DFT results

MACE-MPA-0 (machine-learned potential) gives Ag4In (Ccce) (remark: without LO-TO splitting) a highest phonon wavenumber at q = 0 (without LO–TO splitting) of 164 cm-1.

Experimentally, unstrained YNbO4 (C2/c) has a volume of 12.22 Å³/atom (diffraction). PBEsol gives YNbO4 (P21) (+1.5% uniaxial strain along [001]) a V/N of 11.9 Å^3/atom.

PET-OMAD-S (machine-learned potential) predicts that rhombohedral TiMo<sub>3</sub> (No. 166) has a minimum optical phonon frequency ω<sub>min</sub> at the Γ point (imaginary modes negative) of 184.9 cm-1.

PBE predicts that trigonal CoPtCu (No. 156) has a total magnetic moment per atom of 0.65 μ_B/atom.

MACE-MPA-0 (machine-learned potential) predicts that orthorhombic GaAlAsBi (No. 24) ((001)-plane biaxial strain: +1%) has a strain energy of 1.111 meV per atom and a ⟨σ<sub>∥</sub>⟩ (tension positive) of 0.624 GPa.

LDA predicts that In2BN3 (P63mc) has a hole eff. mass (directional harmonic avg.) of 0.236 m₀.

TPSS predicts that SnZnSSe (P-6m2) (remark: doubtful: it includes the strain energy of another functional's geometry) has an enthalpy of formation of -0.35 eV/atom.

In the lab, unstrained KCl (Fm-3m) shows a band gap of 8.5 eV. PBE0@PBE predicts that rock salt muriate of potash (No. 225) ((001)-plane biaxial strain: -3.6%) has a computed smallest direct gap of 7.291 eV.

PBE predicts that HfMoO5 (Pm) (-3% uniaxial strain along [100]) has a hole eff. mass (directional harmonic avg.) of 2.163 m₀, a strain energy of 5.400 meV per atom and a uniaxial tensile stress (negative in compression) of -4.073 GPa.

PBE+D3(BJ) predicts that cubic Cu<sub>4</sub>SnAs<sub>4</sub> (No. 215) (remark: doubtful: it includes the strain energy of another functional's geometry) has an enthalpy of formation of 0.25 eV/atom.

WC predicts that tetragonal Ba<sub>2</sub>CaWO<sub>6</sub> (barium calcium tungsten oxide) (No. 87) ((110)-plane biaxial strain: +2.4%) (remark: doubtful) has a hole eff. mass (directional harmonic avg.) of 4.851 m₀.

PBE predicts that GeSi4C5 (Cm) (at 12 GPa) has a longest Si bond length in the first coordination shell of 1.878 angstrom and a volume strain ε<sub>V</sub> of -5.098 %.